PBEsol run on MgW (#65), -3% biaxial strain in the (010) plane finished: electronic density of states near the Fermi level (within about 0.2 eV) = 0.550 states/eV per atom, ΔE vs. the undeformed cell = 26.81 meV per atom, average in-plane stress (σ_xx + σ_yy)/2 (tensile > 0) = -8.934 GPa
rev-vdW-DF2 run on Ti4CN (#119), -0.5% biaxial strain in the (001) plane finished: electronic density of states near the Fermi level (within about 0.2 eV) = 0.517 states/eV per atom
r2SCAN+rVV10 run on La2Al2I (P63/mmc) finished: electronic density of states near the Fermi level (within about 0.2 eV) = 0.376 states/eV per atom
r²SCAN run on In2GaS3 (#71), +1.5% biaxial strain in the (001) plane finished: electronic density of states near the Fermi level (within about 0.2 eV) = 0.270 states/eV per atom, ΔE vs. the undeformed cell = 2.750 meV per atom, average in-plane stress (σ_xx + σ_yy)/2 (tensile > 0) = 1.474 GPa
LDA run on PbGeBi2 (#160) finished: electronic density of states near the Fermi level (within about 0.2 eV) = 0.500 states/eV per atom, Fermi velocity averaged over the Fermi surface = 7.377 10⁵ m/s
r²SCAN run on HfZrTaS6, nanosheet finished: electronic density of states near the Fermi level (within about 0.2 eV) = 0.320 states/eV per atom
PBEsol run on CoNi3Ge2Si2 (Pm) finished: electronic density of states near the Fermi level (within about 0.2 eV) = 0.282 states/eV per atom, G_H = 73.90 GPa, VRH-averaged elastic modulus E = 194.7 GPa
PBE run on W3Ni2 (#123) (remark: doubtful) finished: electronic density of states near the Fermi level (within about 0.2 eV) = 0.835 states/eV per atom
vdW-DF-cx run on CsHgMoS4 (#216) finished: electronic density of states near the Fermi level (within about 0.2 eV) = 0.593 states/eV per atom
LDA run on NbMoTe4, sheet finished: electronic density of states near the Fermi level (within about 0.2 eV) = 0.758 states/eV per atom
LDA run on FeCoPt (I4mm) finished: electronic density of states near the Fermi level (within about 0.2 eV) = 1.274 states/eV per atom, Fermi velocity averaged over the Fermi surface = 2.770 10⁵ m/s, DOS spin polarization near E_F = -42.91 %, largest local spin magnetic moment μ_spin = 2.609 μ_B
LDA run on CoB (#62) (remark: doubtful) finished: electronic density of states near the Fermi level (within about 0.2 eV) = 0.167 states/eV per atom
PBEsol run on CrMoN2 (Pmm2) finished: electronic density of states near the Fermi level (within about 0.2 eV) = 0.608 states/eV per atom, Fermi velocity averaged over the Fermi surface = 3.612 10⁵ m/s
PBE run on AuZr2 (#139) finished: electronic density of states near the Fermi level (within about 0.2 eV) = 0.526 states/eV per atom, Fermi velocity averaged over the Fermi surface = 4.205 10⁵ m/s
r²SCAN run on hcp Ta (#194) finished: electronic density of states near the Fermi level (within about 0.2 eV) = 1.228 states/eV per atom
PBEsol run on cubic perovskite BaRuO3 (Pm-3m), +2% uniaxial strain along [111] (remark: doubtful) finished: electronic density of states near the Fermi level (within about 0.2 eV) = 0.699 states/eV per atom, largest local spin magnetic moment μ_spin = 0.622 μ_B
LDA run on TiHfCN (#160) finished: electronic density of states near the Fermi level (within about 0.2 eV) = 0.298 states/eV per atom, Fermi velocity averaged over the Fermi surface = 6.702 10⁵ m/s
PBE+D3(BJ) run on Au4C3 (#166) finished: electronic density of states near the Fermi level (within about 0.2 eV) = 0.424 states/eV per atom
rev-vdW-DF2 run on Ga3NSb2 (#71), on the lattice of In3NSb2 finished: electronic density of states near the Fermi level (within about 0.2 eV) = 0.359 states/eV per atom
PBEsol run on MgAuGa (I-4m2) finished: electronic density of states near the Fermi level (within about 0.2 eV) = 0.382 states/eV per atom, Fermi velocity averaged over the Fermi surface = 12.15 10⁵ m/s
LDA run on Ga3PSb2 (#156), on the lattice of Ga3AsSb2 finished: electronic density of states near the Fermi level (within about 0.2 eV) = 0.049 states/eV per atom
vdW-DF run on Fe6CoNi (#38), -0.5% biaxial strain in the (001) plane finished: electronic density of states near the Fermi level (within about 0.2 eV) = 0.958 states/eV per atom, DOS spin polarization near E_F = -35.71 %, largest local spin magnetic moment μ_spin = 2.517 μ_B
PBEsol run on Fe3Co2Mn (#123) finished: electronic density of states near the Fermi level (within about 0.2 eV) = 0.887 states/eV per atom, DOS spin polarization near E_F = 15.96 %, largest local spin magnetic moment μ_spin = 2.802 μ_B
PBE run on TiN finished: electronic density of states near the Fermi level (within about 0.2 eV) = 0.427 states/eV per atom, Fermi velocity averaged over the Fermi surface = 6.990 10⁵ m/s
LDA run on VSe2, nanosheet (remark: doubtful) finished: electronic density of states near the Fermi level (within about 0.2 eV) = 0.872 states/eV per atom, largest local spin magnetic moment μ_spin = 0.000 μ_B
r2SCAN+rVV10 run on 1T-PtTe2 finished: electronic density of states near the Fermi level (within about 0.2 eV) = 0.380 states/eV per atom
PBE run on GeSiCSn (#8) finished: electronic density of states near the Fermi level (within about 0.2 eV) = 0.083 states/eV per atom
PBE run on Sr2TaO2S2 (#44) finished: electronic density of states near the Fermi level (within about 0.2 eV) = 0.395 states/eV per atom
optB88-vdW run on TiMoSe2Te2 (P-6m2) finished: electronic density of states near the Fermi level (within about 0.2 eV) = 0.339 states/eV per atom
r²SCAN run on rock-salt HfN finished: electronic density of states near the Fermi level (within about 0.2 eV) = 0.296 states/eV per atom, Fermi velocity averaged over the Fermi surface = 11.13 10⁵ m/s, G_H = 169.2 GPa, VRH-averaged elastic modulus E = 425.4 GPa, elastic constant C11 = 632.9 GPa, elastic constant C12 = 122.2 GPa [experimental value: shear modulus = 202 GPa (cubic), Young's modulus = 498 GPa (rock salt, orientation average from single-crystal elastic constants), C11 = 679 GPa (rock salt), C12 = 119 GPa (295 K, neutron scattering)]
PBEsol run on Ga2InAsSb2 (#119), +1.5% shear strain between [001] and [110] finished: electronic density of states near the Fermi level (within about 0.2 eV) = 0.386 states/eV per atom, shear stress = 0.357 GPa
TPSS run on PtPdGeSi (P21/m), +1% biaxial strain in the (100) plane finished: electronic density of states near the Fermi level (within about 0.2 eV) = 0.283 states/eV per atom, ΔE vs. the undeformed cell = 2.210 meV per atom, average in-plane stress (σ_xx + σ_yy)/2 (tensile > 0) = 2.272 GPa